First-principles data

Q: What does HSE give for cubic AgCl<sub>6</sub>Rb<sub>2</sub>Rh [No. 225]?
A: The calculated E<sub>g</sub> is 2.35 eV.

Task: estimate the rVV10 result for C4H6As10 [P21/c] (at 2 GPa).
Answer: volume 16.2 Å^3/atom

Task: estimate the GGA-PBEsol result for orthorhombic Pd<sub>2</sub>Pt<sub>5</sub>W [No. 69].
Answer: unit-cell edge length a 5.542 Å, lattice parameter b 7.774 Å, unit cell dimension c 11.02 Å, mass per unit volume 19.20 g/cm³ and mean nearest-neighbour (NN) spacing 2.720 Å

Task: estimate the SevenNet-0 (machine-learned potential) result for trigonal AsBaBiO<sub>6</sub> [No. 149].
Answer: second-order elastic constant C<sub>44</sub> 30.58 GPa, Poisson's ratio (Voigt–Reuss–Hill average) 0.311, polycrystalline longitudinal elastic wave velocity v<sub>l</sub> 4.551 km s⁻¹, polycrystalline shear wave velocity 2.383 km s⁻¹ and Debye temperature from elastic constants 314.1 K

Task: estimate the PBEsol+DMFT result for tetragonal CrFe<sub>2</sub>Ru [No. 139].
Answer: long-time d-shell moment in the paramagnet (maximum over sites) 0.654 μB, highest instantaneous on-site magnetic moment of the d electrons 2.058 μB and effective mass enhancement 1.734

Task: estimate the PET-MAD-S 1.6 (machine-learned potential) result for tetragonal AgClRaS [No. 129].
Answer: formation energy from the elements -1.65 eV/atom

Q: What does LDA give for NbWMoTe6 [P3m1]?
A: The volume is 24.3 Å^3/atom.

Task: estimate the r²SCAN result for monoclinic GeO<sub>6</sub>Pd<sub>2</sub> [No. 12] (remark: doubtful: it includes the strain energy of another functional's geometry).
Answer: formation energy from the elements -0.89 eV/atom

Q: What does revTPSS give for BaIrSiO6 [P312] (on the lattice of BaIrGeO6)?
A: The calculated E<sub>g</sub> is 0.00 eV.

Task: estimate the MACE-MPA-0 (machine-learned potential) result for tetragonal CdMgY<sub>6</sub>Zn<sub>4</sub> [No. 123].
Answer: G<sub>Hill</sub> 27.74 GPa, isotropic Young's modulus in the Voigt–Reuss–Hill (VRH) scheme 70.57 GPa, second-order elastic constant C<sub>11</sub> 76.57 GPa, second-order elastic constant C<sub>12</sub> 38.65 GPa, second-order elastic constant C<sub>13</sub> 41.91 GPa and second-order elastic constant C<sub>33</sub> 66.83 GPa

Q: What does TASK give for 8H-SiC [P63mc] (-1.6% biaxial strain in the (11-20) plane)?
A: The harmonic mean of the directional hole effective masses is 0.551 m0.
In experiments on unstrained SiC (phase not stated), the hole mass is 1 m_e (mean value).

Task: estimate the r²SCAN result for TaAsSe [P4/nmm] (remark: without LO-TO splitting).
Answer: highest Γ-point phonon frequency 248 cm-1

Task: estimate the LDA+U result for trigonal Ba<sub>2</sub>MnO<sub>3</sub> [No. 164].
Answer: magnetic moment per atom 0.83 μB/atom

Q: What does LDA give for Li4SnS4 [I-42m]?
A: The conduction-band effective mass is 0.47 m0.

Q: What does r²SCAN give for Ti6W5Rh [Immm]?
A: The formation energy from the elements is -0.08 eV/atom.

Q: What does r²SCAN give for β-molybdenum monoboride [No. 63] ((100) in-plane biaxial strain of -0.5%)?
A: The longest B bond length in the first coordination shell is 1.839 Å and the out-of-plane strain ε<sub>⊥</sub> for the (100) orientation is 0.368 %.

Task: estimate the r²SCAN result for rhombohedral ordered Ge<sub>0.1875</sub>Si<sub>0.8125</sub> [No. 160].
Answer: mass per unit volume 2.945 g/cm³, mean nearest-neighbour (NN) spacing 2.361 Å, unit-cell edge length a 3.874 Å, unit cell dimension c 75.88 Å and avg. NN distance at the Ge site (4 neighbors) 2.387 Å

Q: What does r2SCAN+rVV10 give for triclinic C<sub>7</sub>H<sub>5</sub>Br<sub>2</sub>NO<sub>2</sub> [No. 2] (-2% uniaxial strain parallel to [001])?
A: The harmonic mean of the directional hole effective masses is 2.627 m0, the strain-induced change in total energy is 0.112 meV/atom and the uniaxial tensile stress (negative in compression) is -0.141 GPa.

Task: estimate the CHGNet 0.3.0 (machine-learned potential) result for Cd2K2SSeTe [Cm] ((001) plane strained biaxially by -1.5%).
Answer: strain-induced change in total energy 0.709 meV/atom and average in-plane stress (tensile positive) -0.228 GPa

Q: What does HSE06+D3 give for C7H8N4Te [P21] (-1% biaxial strain in the (010) plane)?
A: The unit-cell edge length a is 4.492 Å, the lattice parameter b is 5.737 Å, the unit cell dimension c is 17.29 Å, the mass per unit volume is 2.057 g/cm³, the mean nearest-neighbour (NN) spacing is 1.207 Å and the shortest center-to-vertex distance in the C coordination polyhedron is 1.080 Å.

Q: What does r²SCAN give for BaTa7O9 [P4/mmm]?
A: The formation energy from the elements is -2.50 eV/atom.

Q: What does PET-OMat-S (machine-learned potential) give for trigonal Cu<sub>7</sub>Pd<sub>2</sub> [No. 162] (remark: without LO-TO splitting)?
A: The highest Γ-point phonon frequency is 230 cm-1.

Task: estimate the r²SCAN result for ramsdellite titanium(IV) oxide [No. 62].
Answer: calculated E<sub>g</sub> 2.95 eV
Measurements on TiO2 (phase not stated) find a band gap of 3.2 eV (bulk).

Task: estimate the GGA-PBEsol result for In3Al2P3As2 [R3m] (at 4 GPa).
Answer: volume 23.1 Å^3/atom

Q: What does GGA-PBEsol give for SrCaAu2Ga2 [P-3m1] (-2% uniaxial strain along [0001]) (remark: doubtful: the k-mesh, or the interpolation on it, may be too coarse)?
A: The density of states within about 0.2 eV of the Fermi energy is 0.547 states/eV per atom.

Q: What does HSE06+D3 give for tetragonal OsO<sub>4</sub> (osmium tetraoxide) [No. 121] (pressure: 2 GPa)?
A: The volume is 15.1 Å^3/atom.
As measured, OsO4 (C2) at ambient pressure has a volume of 16.43 Å³/atom (diffraction).

Task: estimate the MACE-MPA-0 (machine-learned potential) result for tetragonal Li<sub>2</sub>O<sub>2</sub>Sr [No. 141].
Answer: volume 14.1 Å^3/atom

Task: estimate the GGA-PBEsol result for orthorhombic Ga<sub>2</sub>MgPt<sub>4</sub>Ti [No. 38].
Answer: calculated E<sub>g</sub> 0.00 eV

Task: estimate the PBEsol+D3(BJ) result for quartz (silicon(IV) oxide) [No. 152].
Answer: calculated E<sub>g</sub> 5.72 eV
As measured, it has a band gap of 9.0 eV (quartz, approximate).

Task: estimate the rVV10 result for monoclinic C<sub>2</sub>N<sub>2</sub>Se<sub>4</sub> [No. 14].
Answer: mass per unit volume 3.191 g/cm³, mean nearest-neighbour (NN) spacing 1.634 Å, unit-cell edge length a 9.062 Å, lattice parameter b 8.433 Å, unit cell dimension c 10.60 Å and cell angle beta (conventional cell) 109.0 degrees

Task: estimate the GGA-PBEsol result for rhombohedral Cr2Se3 [R-3] (-2% biaxial strain in the (0001) plane).
Answer: unit-cell edge length a 6.114 Å, unit cell dimension c 17.50 Å, mass per unit volume 5.994 g/cm³, mean nearest-neighbour (NN) spacing 2.467 Å, shortest center-to-vertex distance in the Se coordination polyhedron 2.462 Å and longest Se bond length in the first coordination shell 2.539 Å
Measurements on unstrained Cr2Se3 (M (monoclinic, I2/m), C2/m) find a density of 5.8 g/cm³. Measurements on unstrained Cr2Se3 (R-3) find a = 6.25, c = 17.28 Å (diffraction).

Task: estimate the GGA-PBEsol result for cubic C<sub>6</sub>CdN<sub>6</sub>Ni [No. 225].
Answer: volume 21.6 Å^3/atom